Calculated properties

BaCa3Si8 (R32) | HSE06 hybrid DFT | computed band gap 0.00 eV
β′-molybdenum trioxide, under biaxial strain of -1% in the (001) plane | r2SCAN meta-GGA (remark: without LO-TO splitting) | highest zone-center phonon frequency 1029 cm-1; vs measured: unstrained MoO3 (Pnma): highest zone-centre phonon = 1004 cm⁻¹ (298 K, b_u Mo-O stretch, infrared)
AlTiTa (P4/nmm) | AM05 (remark: doubtful: it includes the strain energy of another functional's geometry) | formation energy -0.12 eV/atom
IrPTe (Pca21) | GGA-PBEsol | bulk modulus 172 GPa
K2ScSbTe3S (Pm) | GGA-PBEsol | volume 30.9 Å³/atom
α-ThSi2-type lanthanum digermanide (I41/amd), uniaxial ε_[001] = +1.5%, ε⊥ = 0 | GGA-PBEsol (remark: doubtful) | density of states within about 0.2 eV of the Fermi level 0.378 states/eV per atom
ZrTaZn4 (F-43m) | HSE06 hybrid DFT | volume 15.8 Å³/atom
Cs3RbCu2P2 (Pm) | HSE06 hybrid DFT | formation energy -0.33 eV/atom
ordered Mg0.5Zn0.5S (Cm) | HSE06 hybrid DFT (remark: doubtful: it includes the strain energy of another functional's geometry) | formation energy -1.24 eV/atom
SrAg2P4 (I4/mmm), using the SrPd2P4 cell parameters | LAK | density of states within about 0.2 eV of the Fermi level 0.348 states/eV per atom
HfZr2WN4 (Pmm2) | GGA-PBEsol | lowest optical phonon at the zone centre (negative if imaginary) 105.6 cm⁻¹
CsRb3TeHI (Imm2), +3% shear strain between [100] and [010] | DD-PBE0 | computed band gap 3.90 eV
Bi2Sb2SSeTe4 (Cm), uniaxially strained by +2% along [001] | DFT-LDA | computed band gap 0.33 eV
wurtzite cadmium selenide, under biaxial strain of -1% in the (10-10) plane | TPSS | volume 29.5 Å³/atom; vs measured: unstrained CdSe (P63mc): volume = 28.05 Å³/atom (diffraction)
In2CdF4 (I4/mmm) | rVV10 | lowest optical phonon at the zone centre (negative if imaginary) 56.38 cm⁻¹
CaIrRhO6 (P312) | HSE06 hybrid DFT | computed band gap 0.00 eV